Computed values

1. CN2Nb2Ta (Immm, #71), +0.5% uniaxial deformation along [010]: PET-OMAD-S (machine-learned potential) volume 10.8 Å³/atom
2. Tl2In2IClBr2 (P4mm): GGA-PBE volume 35.3 Å³/atom
3. O2Sn (P3221, #154): MACE-MPA-0 (machine-learned potential) volume 19.4 Å³/atom [measured: O2Sn (P42/mnm): volume = 11.92 Å³/atom (diffraction)]
4. NaCl-type AsLa, +1% uniaxial deformation along [111]: revPBE+D3(BJ) volume 28.5 Å³/atom [measured: unstrained AsLa (Fm-3m): volume = 29.09 Å³/atom (diffraction)]
5. CdF3H3Sn (Pmmm, #47): GGA-PBE volume 17.7 Å³/atom
6. Cd4Se3Te (P3m1), -2.4% biaxial strain in the (0001) plane: PET-OMAD-S (machine-learned potential) volume 28.8 Å³/atom
7. MoN2Zr (R-3m, #166), +1.5% biaxial strain parallel to (0001): PET-MAD-S 1.6 (machine-learned potential) volume 11.2 Å³/atom
8. As2SnZn (P-4m2, #115): PBE+D3(BJ) volume 25.5 Å³/atom [measured: As2SnZn (I-42d): volume = 25.04 Å³/atom (diffraction)]
9. HfO6Pb2Ti (P4mm, #99), -1% biaxial strain parallel to (001): GGA-PBE volume 13.9 Å³/atom
10. Ag5NiSn2 (Pm, #6), +2.4% biaxial strain parallel to (100): PET-OMat-S (machine-learned potential) volume 18.8 Å³/atom
11. Au (Fm-3m, #225): r²SCAN volume 17.5 Å³/atom [measured: volume = 16.88 Å³/atom (293 K, diffraction)]
12. Be2Zn3Se2Te3 (R3m): r²SCAN volume 23.9 Å³/atom